Calculated properties

monoclinic NiMn5Br12 in #12 / r²SCAN+U+rVV10 / volume 26.4 Å³ per atom
Li2CrCl4 in C2/m / r²SCAN+U / volume 19.8 Å³ per atom; vs expt.: Li2CrCl4 (C2/c): volume 20.39 Å³/atom (diffraction)
rhombohedral K7PbBi2B15O30 in #155 / r²SCAN / volume 14.3 Å³ per atom; vs expt.: volume 13.91 Å³/atom (296 K, diffraction)
monoclinic La6Sb5As in #12 / r²SCAN+rVV10 / volume 33.9 Å³ per atom